NiAs2 (Pa-3), on the lattice of PtAs2; DFT-PBEsol; density of states within about 0.4 eV of the Fermi energy: 0.391 states/eV per atom
Be-Cu compound BeCu (R3̄m); WC; density of states within about 0.4 eV of the Fermi energy: 0.226 states/eV per atom
HfTaCN (P4/mmm); DFT (LDA); density of states within about 0.2 eV of the Fermi energy: 0.304 states/eV per atom; mean Fermi velocity ⟨v_F⟩: 9.246 10⁵ m/s
NaCl-type calcium sulfide, +1.5% biaxial strain parallel to (001), zero out-of-plane strain; PBE0; calculated band gap: 4.33 eV [experimental value: unstrained CaS (Fm-3m): band gap 4.41 eV]
zinc-blende boron arsenide, -3% equibiaxial strain in (001); PBE0@PBE; calculated direct band gap: 4.559 eV [experimental value: unstrained BAs (zinc blende, F-43m): smallest direct gap 4.12 eV (300 K, spectroscopic ellipsometry)]
InVNAs (R3m); LAK (remark: doubtful: it includes the strain energy of another functional's geometry); E_form: -0.18 eV/atom
PtCoO₂ (platinum cobalt oxide) (R3̄m), +3% equibiaxial strain in (0001); DFT-r2SCAN; ħω_p (directional average): 4.715 eV; unscreened plasma energy in the basal plane: 5.774 eV; direction-averaged ρλ: 23.03 10⁻¹⁶ Ω m²; basal-plane ρλ: 15.36 10⁻¹⁶ Ω m²; strain-induced change in total energy: 25.94 meV/atom; average in-plane stress (tensile positive): 12.68 GPa
inverse perovskite La₃InN; PET-MAD-S 1.6 (machine-learned potential); E_form: -1.07 eV/atom
ScCuS₂ (scandium copper sulfide) (P3m1), uniaxial strain ε = +0.8% along [0001]; DFT-PBEsol; effective mass of electrons: 0.66 m_0
Ti-Ta-Ru compound TiTaRu₂ (P4/mmm); MS2; density of states within about 0.2 eV of the Fermi energy: 0.682 states/eV per atom; mean Fermi velocity ⟨v_F⟩: 3.142 10⁵ m/s
aluminum nitride (AlN), P = 20 GPa; PET-OMAD-S+D3(BJ) (machine-learned potential); mean κ_lat (T = 300 K): 464.7 W m⁻¹ K⁻¹; κ_L (⊥ c, 300 K): 464.8 W m⁻¹ K⁻¹; lattice thermal conductivity κ_L along c at 300 K: 464.6 W m⁻¹ K⁻¹; average lattice thermal conductivity of the isotopically pure crystal at 300 K: 465.6 W m⁻¹ K⁻¹ [experimental value: AlN (2H, P63mc) at ambient pressure: thermal conductivity 2.85 W/(cm K); AlN (P63mc) at ambient pressure: thermal conductivity 170 W/(m K) (packaging ceramic), thermal conductivity 180 W/(m K) (ceramic, sintered)]
ZrTa₂B₆ (zirconium tantalum boride) (R3̄m); DFT-PBE (remark: doubtful); mixing enthalpy with respect to P6/mmm ZrB₂ and P6/mmm TaB₂: -15.75 meV/atom